Computed values

Task: estimate the SevenNet-l3i5 (machine-learned potential) result for anatase TiO₂ (under biaxial strain of -2% in the (100) plane).
Answer: energy relative to the unstrained cell 8.320 meV/atom and mean in-plane stress, positive in tension -6.004 GPa

Task: estimate the DFT-LDA result for rhombohedral V₃BiSb (space group R3̄m) ((0001) biaxial strain, ε∥ = +1%, ε⊥ = 0).
Answer: computed band gap 0.00 eV

Experiment gives GaP (F-43m) a band gap of 2.26 eV (300 K).
Task: estimate the GW (G0W0 from PBE) result for 3C-GaP.
Answer: computed band gap 2.21 eV

Q: What does PET-MAD-S 1.6 (machine-learned potential) give for a 2D sheet of BiSc₃Se₂Te₄?
A: The lowest optical phonon at the zone centre (negative if imaginary) is 38.71 cm⁻¹.

Q: What does HSE06 hybrid DFT give for a 2D sheet of GeSe (biaxially strained in plane by -1.5%)?
A: The computed smallest direct gap is 1.098 eV.

Task: estimate the PET-MAD-S 1.6 (machine-learned potential) result for SnSi4C5 (space group I-4).
Answer: lowest optical phonon at the zone centre (negative if imaginary) 230.7 cm⁻¹

As measured, unstrained SiO2 (P42/mnm) has an optical gap of 8.75 eV (single crystal, 290 K, optical absorption threshold).
Task: estimate the HSE06 hybrid DFT result for alpha-quartz SiO2 (space group P3121) (-3% biaxial strain in the (0001) plane).
Answer: computed smallest direct gap 8.089 eV

Q: What does DFT (PBEsol) give for a 2D sheet of ReSSe?
A: The work function is 4.25 eV.

Q: What does DFT (PBEsol) give for orthorhombic TaNbSb₂ (space group Imm2)?
A: The formation energy is -0.05 eV per atom.

Q: What does MACE-MPA-0 (machine-learned potential) give for hexagonal ScP (space group P6₃/mmc) (using the TiP cell parameters)?
A: The lowest optical phonon at the zone centre (negative if imaginary) is 148.7 cm⁻¹.

Q: What does DFT-LDA give for trigonal SiGe₇ (space group P3m1) (uniaxial strain ∥ [0001]: -4.5%, transverse dimensions constant)?
A: The energy relative to the unstrained cell is 24.31 meV/atom and the uniaxial stress, positive in tension is -8.212 GPa.

Q: What does PBE+D3(BJ) give for CdSnO2 (space group P21/m) (at 3 GPa)?
A: The longest distance from Cd to its first shell of neighbours is 2.406 Å and the change in volume is -4.689 %.

Task: estimate the revPBE result for tetragonal SrCaRu₂O₆ (space group P4/mmm) (P = 4 GPa) (remark: doubtful).
Answer: density of states within about 0.2 eV of the Fermi level 0.454 states/eV per atom and largest spin moment on one atom 1.166 μB

Q: What does r2SCAN meta-GGA give for trigonal NaFe₂O₃ (space group P3̄m1) (remark: not the ground state; doubtful)?
A: The density of states within about 0.2 eV of the Fermi level is 0.330 states/eV per atom and the spin polarisation near the Fermi level is -100 %.

Task: estimate the DFT (PBE) result for Au2PdAg (space group F-43m).
Answer: formation energy -0.06 eV per atom

Q: What does DFT-LDA give for trigonal MgZnSSe (space group P3m1)?
A: The volume is 21.7 Å³ per atom.